Calculations on Ga₄N in Pm3̄m with DFT-LDA yield a volume of 15.6 Å^3/atom. When Sb (Pm-3m) is measured, the volume is 31.55 Å³/atom (diffraction). With PET-OMat-S (machine-learned potential), we obtain for Sb in Pm-3m a volume of 29.6 Å^3/atom. With PET-OMAD-S (machine-learned potential), we obtain for ordered Sn₀.₂₅Si₀.₂₅Ge₀.₅ in R3m (+1% biaxial strain in the (0001) plane) a volume of 25.0 Å^3/atom. Calculations on GaIn₂Cu₃O₆ in C2/m with MACE-MPA-0 (machine-learned potential) yield a frequency of the lowest Γ-point optical mode (negative values denote imaginary frequencies) of 76.58 cm-1. In the lab, ZnS0.5Te0.5 (alloy) shows a band gap of 2.36 eV. Calculations on ordered ZnS₀.₅Te₀.₅ in P3m1 with HSE06 hybrid DFT yield a theoretical band gap of 1.17 eV. In the lab, Tl2TeO3 (Pban) shows a volume of 20.17 Å³/atom (298 K, diffraction). With DFT (PBE), we obtain for Tl₂TeO₃ (thallium tellurite) in C2/m a volume of 23.8 Å^3/atom. Calculations on V₆SiAs in Pm3̄ with PET-OMAD-S (machine-learned potential) yield a B0 of 186 GPa. Calculations on CoCdO₃ in P4/mmm (started as P4/mmm) with PW91 yield an electronic DOS in a window of about ±0.4 eV centered on the Fermi energy of 0.537 states/eV per atom, a spin polarisation in the vicinity of the Fermi level of -66.85 % and a maximum local spin moment of 1.731 μB. With DFT (PBEsol), we obtain for ordered W₀.₂₅Mo₀.₇₅ in P4/mmm (remark: doubtful) a mean magnitude of the group velocity on the Fermi surface of 6.025 10⁵ m/s. Calculations on linzhiite (iron disilicide) with DFT (PBEsol) yield an electronic DOS in a window of about ±0.2 eV centered on the Fermi energy of 0.373 states/eV per atom and a mean magnitude of the group velocity on the Fermi surface of 2.330 10⁵ m/s. Calculations on a sheet of Sb2Te3 with DFT (PBE) yield an electron affinity χ of 3.90 eV. Calculations on VTiO₄ in Pmn2₁ with PBE+U yield a net spin moment of 0.17 μB per atom. With B3LYP, we obtain for K5CuS3 in P-62m (on the lattice of K5NaS3) a theoretical direct gap Eg,dir of 2.051 eV. Calculations on MgCdSe2 in Fdd2 with DFT (PBEsol) yield an a-axis length of 8.487 Å, a length of lattice vector b of 8.489 Å, a unit-cell edge length c of 12.05 Å, a volumetric mass density of 4.507 g/cm^3 and an avg. NN distance rNN of 2.585 Å. Calculations on KCoAs3O9 in Cc with PBE+U yield a net spin moment of 0.21 μB per atom. Calculations on IrPd₃La₂Ge₄ in P4mm with DFT (PBE) yield an a-axis length of 4.419 Å, a unit-cell edge length c of 10.07 Å, a volumetric mass density of 9.117 g/cm^3 and an avg. NN distance rNN of 2.666 Å. With revTPSS, we obtain for Hf₃WO₈ in P2/m (remark: doubtful: it includes the strain energy of another functional's geometry) a formation energy from the elements of -2.96 eV atom⁻¹. Calculations on TiMg₂SiO₆ in R3 (at 3 GPa) with rigid-ion Morse (force field) yield a volume of 9.7 Å^3/atom. Calculations on PbGeCSi in Pm (+1.5% biaxial strain in the (001) plane) with DFT (PBEsol) (remark: doubtful) yield an electronic DOS in a window of about ±0.2 eV centered on the Fermi energy of 0.226 states/eV per atom. Calculations on Cd₂AsBr in P3m1 with optB88-vdW yield a B0 of 27 GPa. Calculations on TiSi6C7 in R3m (+1.5% uniaxial strain along [0001], other dimensions held) with rSCAN yield a harmonic average of the effective mass of holes over crystal directions of 0.764 m_e. Calculations on Al3NP2 in C222 (+1% uniaxial strain along [100]) with DFT (PBEsol) yield a volume of 16.5 Å^3/atom. Calculations on ordered NiGe₀.₂₅Si₀.₇₅ in R3 with DFT (PBE) yield a formation energy from the elements of -0.32 eV atom⁻¹. Experiment gives unstrained GaFeO3 (phase not stated) a density of 5.53 g/cm³ (Ga(2-x)Fe(x)O3 with x about 1, orthorhombic). With DFT (PBEsol), we obtain for GaFeO3 in R-3 (-4.5% uniaxial strain along [1-100]) a unit-cell edge length c of 13.73 Å, a volumetric mass density of 5.913 g/cm^3, an avg. NN distance rNN of 1.910 Å, a shortest Ga nearest-neighbour distance of 1.913 Å, a longest Ga–neighbour distance in the first coordination sphere of 2.096 Å and an average transverse strain of 1.592 %.